Computed values

Q: What does r²SCAN0 give for Ag4V2O7 in Pbca (on the r2SCAN structure)?
A: The theoretical band-gap energy is 3.76 eV.

Task: estimate the r²SCAN0 result for cubic BAs (on the r2SCAN structure).
Answer: theoretical band-gap energy 2.58 eV
In experiments on it, the band gap is 1.82 eV (cubic (zinc blende), single crystal, 300 K, UV-visible absorption).

Q: What does B3LYP give for CaTiSiO5 in C2/c?
A: The theoretical band-gap energy is 4.88 eV.

Q: What does BLYP give for zircon-type ScPO4 in I41/amd?
A: The theoretical band-gap energy is 4.37 eV.
In experiments on it, the band gap is 7.2 eV.

Task: estimate the r²SCAN0 result for CaTaO2N in Pmc21.
Answer: theoretical band-gap energy 3.71 eV
Measurements on CaTaO2N (alloy, Pnma) find a band gap of 2.6 eV.

Q: What does HSE06 give for Cu2ZnSnS4 in I-4 (on the r2SCAN structure)?
A: The theoretical band-gap energy is 1.31 eV.

Q: What does HSEsol give for A15 V3Ge in Pm-3n?
A: The theoretical band-gap energy is 0.00 eV.
In the lab, V3Ge (Pm-3n) shows a band gap of 0 eV (A15, a metal, no gap).

Q: What does evGW0 give for rock-salt KBr in Fm-3m (on the r2SCAN+rVV10 structure)?
A: The theoretical band-gap energy is 7.90 eV.
Experimentally, it has a band gap of 7.4 eV (rock salt, mostly low-temperature values).